Simulation summary

* ordered MgS0.5Se0.5 (110) (P4/mmm, No. 123), 8.0 Å film: DFT (LDA) E_vac − E_CBM 3.46 eV
* Ru (Fm-3m): DFT-PBEsol N(E) within ~0.4 eV of EF 1.061 states/eV per atom, free-carrier plasma energy averaged over all directions 10.67 eV, product of resistivity and electron mean free path, averaged over directions 3.490 10⁻¹⁶ Ω m² [measured: Ru (P63/mmc): product of resistivity and mean free path = 5.06 10⁻¹⁶ Ω m² (film, by Fuchs' model, Fuchs-Sondheimer fit of resistivity against thickness)]
* NaCl-type SnSe (001), 17.8 Å film: SevenNet-l3i5 (machine-learned potential) γ_surf 0.11 J/m^2
* Tl3AsSe2S (010) (Cm, No. 8), 9.6 Å film: WC VBM depth below vacuum 4.56 eV
* MgCoO2 (Pc, No. 7), Mg_i× center, 32-atom cell: DFT-PBEsol max. displacement of host atoms 2.861 angstrom
* HfC (P63mc, No. 186), V_Hf× center (site 1 of 2), 32-atom cell: MS2 (remark: doubtful) total spin magnetic moment of the cell 2 Bohr magnetons
* ZrBeSi (P63/mmc), (11-20) surface, 5.6 Å film: PET-OMat-S (machine-learned potential) γ_surf 2.16 J/m^2
* rocksalt AlN (001), 10.1 Å film: HSE06+D3(BJ) E_vac − E_CBM 1.07 eV [measured: AlN (wurtzite, P63mc): electron affinity = 1.9 eV (298 K)]